| formula | symmetry | case | theory | remark | result | measured |
|---|---|---|---|---|---|---|
| Y5Si2Te2 | No. 64 | - | r2SCAN | - | bulk modulus 61 GPa | - |
| Zn2Si2SbAs3 | C2 | C on As's site | a hydrogen-like model (on r²SCAN's band mass) | a hydrogen-like estimate | defect's acceptor level, above the valence-band top 0.02 eV; defect's deepest level, from the nearer band edge 0.02 eV | - |
| C16 Zr2Ni | I4/mcm | compare: mixture | LDA | - | volume in LDA 17.15 Å³ per atom; formation energy in LDA -0.361 eV per atom | volume = 18.32 Å³/atom (diffraction), formation enthalpy = -93.5 kJ/mol (by direct synthesis calorimetry) |
| ScTi5N4 | No. 12 | - | r2SCAN | - | volume 11.7 Å³/atom | - |
| Zn2SeS | I-42d | - | r2SCAN | - | density 4.76 g/cm³; energy above competing phases 6 meV/atom; cohesive energy 3.01 eV/atom | - |
| Ti4GaN2 | No. 63 | pH: 1 | a Pourbaix diagram (r²SCAN, with tabulated energies of ions and oxides) | - | driving force to decompose in water at pH 1 and 0.3 V 2.50 eV per atom; share of its atoms other than O and H that dissolve or leave as gas at pH 1 and 0.3 V 100 %; volume of the solids with oxygen that it turns into at pH 1 and 0.3 V, over its own 0.0 | - |
| GdTaO4 | P2/c | - | r²SCAN+rVV10 | - | energy of formation -3.58 eV/atom | - |
| CrVO4-type thallium(III) phosphate | - | - | r²SCAN+rVV10 | - | energy of formation -1.81 eV/atom | - |
| AlGeTe3 | P-31m | (10-13) surface | r2SCAN | - | surface energy 0.12 J/m2 | - |
| Ba2ScMoO6 | I4/mmm | - | r²SCAN+U | - | energy of formation -3.12 eV/atom | - |
| Li3Mg | Pmm2 | - | r²SCAN+rVV10 | - | bulk modulus 19 GPa | - |
| Ti7Sn4 | No. 6 | - | r2SCAN | - | shear modulus 56 GPa; Young's modulus 141 GPa | - |
| sodium niobate | No. 26 | - | r2SCAN | no self-trapped carrier was found | electron self-trapping energy 0.00 eV | - |
| Li10Mg4O9 | No. 137 | - | DD-r²SCANH | - | calculated band gap 7.66 eV | - |
| ordered Mg1.5Zn0.5Au (11-20) surface | No. 164 | - | r2SCAN | - | work function 3.98 eV | - |
| SrCuP | P63/mmc | - | HSE06 | - | calculated band gap 0.34 eV | - |